CaF2-type PtGa2, under uniaxial strain of +2% in the [001] direction, other dimensions fixed
functional: SevenNet-0 (machine-learned potential)
lowest optical phonon at the zone centre (negative if imaginary): 122.6 cm⁻¹

MgAl2SnO6 in R3, +0.5% biaxial strain in the (0001) plane
functional: r²SCAN
lowest optical phonon at the zone centre (negative if imaginary): 222.6 cm⁻¹
mean electronic relative permittivity: 3.412
long-wavelength refractive index (mean over directions): 1.847
birefringence (extraordinary less ordinary index): -0.042

tetragonal Cs2SnCl2I2 in I4/mmm, No. 139
functional: GGA-PBEsol
lowest optical phonon at the zone centre (negative if imaginary): 24.68 cm⁻¹

RbKCd2P2 in P-3m1
functional: PET-OMAD-S (machine-learned potential)
lowest optical phonon at the zone centre (negative if imaginary): 45.60 cm⁻¹

wurtzite boron arsenide, under 8 GPa pressure
functional: GGA-PBEsol
lowest optical phonon at the zone centre (negative if imaginary): 127.5 cm⁻¹
mean electronic relative permittivity: 9.555
mean lattice thermal conductivity at 300 K: 978.1 W/(m K)
lattice thermal conductivity across the c axis at 300 K: 1036 W/(m K)
lattice thermal conductivity along the c axis at 300 K: 862.2 W/(m K)
mean lattice thermal conductivity at 300 K with a single isotope of each element: 1103 W/(m K)
experiment: BAs (F-43m) at ambient pressure: thermal conductivity = 1320 W/(m K) (295 K); BAs (zincblende, F-43m) at ambient pressure: thermal conductivity = 1260 W/(m K) (single crystal, 298 K, isotopically pure 10B, highest of many spots, time-domain thermoreflectance), thermal conductivity = 1300 W/(m K) (single crystal, 298 K)

orthorhombic TaV2 in Cmcm, No. 63
functional: r²SCAN
lowest optical phonon at the zone centre (negative if imaginary): 99.03 cm⁻¹

rhombohedral Rb3WO3F3 in R3, No. 146, +1.5% shear deformation between [1-100] and [11-20]
functional: r²SCAN
lowest optical phonon at the zone centre (negative if imaginary): 51.62 cm⁻¹
mean electronic relative permittivity: 2.410
long-wavelength refractive index (mean over directions): 1.552

orthorhombic Y2Ir2Ga in Immm, No. 71
functional: HSE
lowest optical phonon at the zone centre (negative if imaginary): 84.74 cm⁻¹